- CdFeS2 (space group P-4m2): HSE calculated band-gap energy 2.37 eV
- BaCoF$_{4}$ (space group Cmc2$_{1}$): PBE0 bandgap calculated with the PBE0 hybrid functional 5.96 eV
- Li$_{11}$Mn$_{5}$SbO$_{18}$ (space group Cc): r²SCAN+U (remark: the magnetic order is undecided) net spin moment 0.43 Bohr magnetons per atom
- CsRb$_{2}$As (space group Fm$\bar{3}$m): r²SCAN crystallographic density D$_{x}$ 4.02 g/cc, formation energy with respect to competing phases 12 meV per atom, atomization energy per atom 1.66 eV/atom
- Rb2NiScF6 (space group I4/mmm): r²SCAN+U heat of formation -3.16 eV/atom
- NaCaP (space group F-43m): HSE calculated minimum direct band gap 2.77 eV
- Cu$_{2}$VO$_{3}$(PO$_{4}$) (space group Cm): r²SCAN heat of formation -1.84 eV/atom
- AlTiTaO$_{6}$ (space group P4$_{2}$nm): r²SCAN crystallographic density D$_{x}$ 6.29 g/cc, formation energy with respect to competing phases 25 meV per atom, atomization energy per atom 6.92 eV/atom
- triclinic Li2ZnB2O5 (space group P1): HSE V/N 9.9 A^3/atom
- NaAgSnSe$_{2}$ (space group Pmn2$_{1}$): HSEsol net spin moment 0.00 Bohr magnetons per atom
- C$_{2}$N$_{2}$S$_{3}$ (space group Pnma): r²SCAN+D4 net spin moment 0.00 Bohr magnetons per atom
- Cs$_{3}$FeO(AsO$_{4}$) (space group Ima2): r²SCAN+U crystallographic density D$_{x}$ 4.35 g/cc, formation energy with respect to competing phases 158 meV per atom
- TlVMo3S8 (space group P-6m2): r²SCAN+rVV10 crystallographic density D$_{x}$ 4.68 g/cc, formation energy with respect to competing phases 18 meV per atom, atomization energy per atom 4.80 eV/atom
- LuOCl (lutetium oxide chloride) (space group R$\bar{3}$m): an optimally tuned hybrid (PBE-based) tuned short-range Hartree–Fock exchange fraction 43.6 %, Wannier function spread (tuning orbital) 1.45 Å²
- LiNi$_{2}$N (space group P4/mmm): r²SCAN V/N 13.3 A^3/atom
- Nb2Co7Pt11 (space group P4/mmm): r²SCAN largest atom-resolved magnetic moment 2.34 μ_B, magnetisation μ$_{0M}$ 0.00 T, magnitude of the spin polarization at the Fermi level 0.0 %, energy gain of the FM state over the most stable alternative spin configuration -14 meV per magnetic atom
- Cs3K3Gd2Cl12 (space group P1): r²SCAN+rVV10 (remark: the crystal is unstable) ΔE$_{hydrolysis}$ (to HCl) 0.05 eV per H₂O
- TcBr$_{3}$ (technetium(III) bromide) (space group P6$_{3}$/mcm): r²SCAN+rVV10 net spin moment 0.00 Bohr magnetons per atom
- Ag3V2F14 (space group R-3): r²SCAN+U (remark: the magnetic order is undecided) largest atom-resolved magnetic moment 0.22 μ_B, magnetisation μ$_{0M}$ 0.04 T, magnitude of the spin polarization at the Fermi level 100 %, energy gain of the FM state over the most stable alternative spin configuration 1 meV per magnetic atom
- Li3LaBi2 (space group P-3m1): r²SCAN crystallographic density D$_{x}$ 6.50 g/cc, formation energy with respect to competing phases -28 meV per atom, atomization energy per atom 3.09 eV/atom
- LaNi$_{4}$Si$_{4}$ (space group Cmcm): r²SCAN crystallographic density D$_{x}$ 6.30 g/cc, formation energy with respect to competing phases 32 meV per atom, atomization energy per atom 5.20 eV/atom, electronic DOS g(E$_{F}$) 0.37 per eV per atom
- K3Bi2Br9 (space group P321): r²SCAN+rVV10 heat of formation -1.30 eV/atom
- BaPbAu$_{2}$Se$_{4}$ (space group I222): r²SCAN+rVV10 shear modulus μ 9 GPa, elastic modulus 25 GPa
- MgCl$_{2}$ (magnesium dichloride) (space group Fm$\bar{3}$m): vdW-DF-cx V/N 21.0 A^3/atom; vs observed: MgCl2 (P-3m1): volume = 22.68 Å³/atom (diffraction)
- Cs$_{4}$TlBr$_{5}$ (space group R$\bar{3}$m): r²SCAN+rVV10 heat of formation -1.83 eV/atom
- Cd3Mn2O5 (space group C2/m): r²SCAN+U largest atom-resolved magnetic moment 4.29 μ_B, magnetisation μ$_{0M}$ 0.00 T, energy gain of the FM state over the most stable alternative spin configuration -17 meV per magnetic atom
- NdSbO$_{4}$ (neodymium orthoantimonate) (space group P2$_{1}$/c): r²SCAN+rVV10 (remark: 4f levels left out) calculated minimum direct band gap 3.19 eV
- TiV2H6 (space group I4/mmm): r²SCAN net spin moment 0.00 Bohr magnetons per atom
- rhombohedral Ba4CeMn3O12 (space group R-3m): r²SCAN net spin moment 0.00 Bohr magnetons per atom
- wurtzite MgSe (space group P63mc): r²SCAN+rVV10 heat of formation -1.46 eV/atom; vs observed: MgSe (phase not stated): formation enthalpy = -65.2 kcal/mol (298 K)
- TlHgS$_{2}$ (space group I222): optB88-vdW V/N 28.1 A^3/atom
- Ca$_{2}$MnGe$_{2}$ (space group I4$_{1}$/amd): r²SCAN crystallographic density D$_{x}$ 4.10 g/cc, formation energy with respect to competing phases 21 meV per atom, atomization energy per atom 3.68 eV/atom, electronic DOS g(E$_{F}$) 0.20 per eV per atom